Simulation summary

Formula  Space group  Theory  Remark  Result  experiment
Fe₂GaC  C2/m  PBEsol  not the ground state; doubtful: it relaxed to a cell whose proportions differ from the given one's by over 8%  c12 150.1 GPa; c13 167.8 GPa; c33 281.6 GPa; c44 57.64 GPa; largest single-site spin moment (m_max) 0.854 μ_B; Poisson's ratio (Hill) 0.367  -
HfRuCoSi  F4̄3m  PBEsol  -  c12 186.9 GPa; c44 73.66 GPa; largest single-site spin moment (m_max) 0.810 μ_B; Drude ħω_p (rms average over x, y and z) 2.884 eV; direction-averaged ρλ 22.29 10⁻¹⁶ Ω m²; Poisson's ratio (Hill) 0.366  -
MnTe₂  P3̄m1  rVV10  -  c12 20.94 GPa; c13 26.76 GPa; c33 42.87 GPa; c44 12.37 GPa; largest single-site spin moment (m_max) 3.321 μ_B; Poisson's ratio (Hill) 0.320  MnTe2 (Pa-3): ordered moment = 4.28 μB (for Mn, 4 K, neutron diffraction)
PdPtNi₂  P4/mmm  PBEsol  -  c12 186.6 GPa; c13 193.3 GPa; c33 283.1 GPa; c44 131.0 GPa; largest single-site spin moment (m_max) 0.748 μ_B; Poisson's ratio (Hill) 0.324  -